Simulation summary

Task: estimate the vdW-DF-cx result for CsPbF3 (space group I4/mcm).
Answer: energy relative to the Pm-3m structure -9.72 meV/atom

Task: estimate the r²SCAN result for rhombohedral GeSiC₂ (space group R3m).
Answer: lowest optical phonon at the zone centre (negative if imaginary) 175.7 cm⁻¹

Task: estimate the MEAM (force field) result for orthorhombic CSi₇ (space group Amm2) ((100) biaxial strain, ε∥ = +2.4%, ε⊥ = 0).
Answer: energy relative to the unstrained cell 16.29 meV/atom and mean in-plane stress, positive in tension 5.862 GPa

Task: estimate the r²SCAN result for kesterite Cu₂ZnGeTe₄ ((001) biaxial strain, ε = -1.6%).
Answer: strain normal to the (001) plane 1.768 %

Task: estimate the HSEsol result for monoclinic InAlSe₃ (space group Cm).
Answer: computed smallest direct gap 2.008 eV

Q: What does PBEsol give for IrNi2Si6 (space group I4/mmm) (at 4.5 GPa)?
A: The volume is 13.4 Å³ per atom.

Task: estimate the PBEsol result for pyrite-type CdSe₂ ((001) biaxial strain, ε∥ = +2%, ε⊥ = 0).
Answer: mean distance to the nearest neighbour 2.527 Å, shortest distance from Se to its first shell of neighbours 2.389 Å and longest distance from Se to its first shell of neighbours 2.389 Å

Task: estimate the LDA result for MoSTe (space group Cm) (+1.5% uniaxial strain along [001]).
Answer: computed band gap 0.53 eV

Task: estimate the PBE result for monoclinic SnGeSTe (space group Cm).
Answer: computed band gap 0.46 eV

Q: What does rigid-ion Morse (force field) give for tetragonal ZrGeSi₂O₈ (space group I-4) ((001) biaxial strain, ε = +0.75%)?
A: The energy relative to the unstrained cell is 2.023 meV/atom and the mean in-plane stress, positive in tension is 4.355 GPa.

Q: What does SevenNet-l3i5+D3(BJ) (machine-learned potential) give for monoclinic Ga₆SeS₅ (space group Cm) ((100) biaxial strain, ε = +3%)?
A: The volume is 22.6 Å³ per atom.

Q: What does r²SCAN give for WNbSi2 (space group Immm)?
A: The volume is 15.0 Å³ per atom.

Task: estimate the LDA result for trigonal ZrTiO₄ (space group P-3m1).
Answer: volume 12.5 Å³ per atom

Q: What does GFN1-xTB (tight binding) give for rhombohedral GeSi₄C₅ (space group R3m) ((0001) biaxial strain, ε = +1.5%)?
A: The volume is 11.8 Å³ per atom.

Task: estimate the PBEsol result for monoclinic SnGe₃O₈ (space group P2) (uniaxial strain ∥ [001]: -1%).
Answer: longest distance from O to its first shell of neighbours 2.104 Å and mean transverse strain 0.315 %

Experiment gives Cs2LiInCl6 (R-3m) a highest zone-centre phonon of 321 cm⁻¹ (powder, Raman).
Task: estimate the AM05 result for cubic Cs₂LiInCl₆ (space group Fm-3m) (remark: without LO-TO splitting).
Answer: highest zone-center phonon 267 cm⁻¹

In the lab, ZnS (sphalerite, F-43m) shows a formation enthalpy of -202.9 kJ/mol, or -1.051 eV/atom (298 K).
Task: estimate the PBE result for ZnS (space group P3m1).
Answer: formation energy -0.80 eV per atom

Q: What does PBE give for tetragonal Fe₂SbO₅ (space group I4₁/amd)?
A: The magnetic moment is 0.00 μB per atom.

Task: estimate the MS2 result for tetragonal BaFe₂As₂ (space group I4/mmm).
Answer: density of states within about 0.2 eV of the Fermi level 0.645 states/eV per atom

Q: What does LDA give for cubic CaZrO3 (space group Pm-3m) (at 3 GPa)?
A: The electron effective mass is 0.48 electron masses.

Q: What does rev-vdW-DF2 give for tetragonal InGa₂P₃ (space group I-4m2) (uniaxial strain ∥ [100]: -1.2%)?
A: The volume is 22.4 Å³ per atom.

Task: estimate the PBEsol result for monoclinic SnGe₃S₄ (space group Pm).
Answer: density 4.659 g/cm³, mean distance to the nearest neighbour 2.554 Å, lattice constant a 3.907 Å, lattice constant b 7.698 Å, lattice constant c 5.511 Å and β of the conventional cell 91.63 °

Q: What does r2SCAN+D3(BJ) give for orthorhombic W₂SSe₃ (space group Pmn2₁)?
A: The computed smallest direct gap is 1.366 eV.

Q: What does PET-MAD-S 1.6 (machine-learned potential) give for orthorhombic HfZr₂TiN₄ (space group Cmme)?
A: The volume is 11.4 Å³ per atom.

Q: What does PBEsol give for tetragonal Na₄IrO₄ (space group I4/m) (remark: doubtful: it includes the strain energy of another functional's geometry)?
A: The formation energy is -1.27 eV per atom.

Q: What does HSEsol give for monoclinic HfZrTi₂S₈ (space group P2/m) (with the lattice vectors of HfZrTi₂Se₈)?
A: The computed band gap is 1.32 eV.

Task: estimate the PBE result for hexagonal AuMnP (space group P-62m) (remark: doubtful: it includes the strain energy of another functional's geometry).
Answer: formation energy 0.16 eV per atom

Q: What does WC give for orthorhombic AgCuSnBi (space group Pmm2)?
A: The density of states within about 0.2 eV of the Fermi level is 0.423 states/eV per atom.

Experimentally, unstrained TiNi (β, Pm-3m) has a density of 6.5 g/cm³.
Task: estimate the PBEsol result for TiNi (space group P4/nmm) (+2% biaxial strain in the (001) plane).
Answer: lattice constant a 3.123 Å, lattice constant c 5.506 Å, density 6.591 g/cm³, mean distance to the nearest neighbour 2.489 Å, shortest distance from Ti to its first shell of neighbours 2.489 Å and longest distance from Ti to its first shell of neighbours 3.123 Å

Q: What does EAM (force field) give for Fe6PdNi (space group P4/mmm) (remark: doubtful: it relaxed to a cell whose proportions differ from the given one's by over 8%; without LO-TO splitting)?
A: The highest zone-center phonon is 305 cm⁻¹.

When unstrained CaF2 (Fm-3m) is measured, the static permittivity is 6.8 (at 100 kHz).
Q: What does PBE give for cubic CaF₂ ((001) biaxial strain, ε = -1%)?
A: The static dielectric constant is 8.1.

Task: estimate the PBEsol result for orthorhombic CuBiF₄ (space group Cmmm).
Answer: lowest optical phonon at the zone centre (negative if imaginary) -82.53 cm⁻¹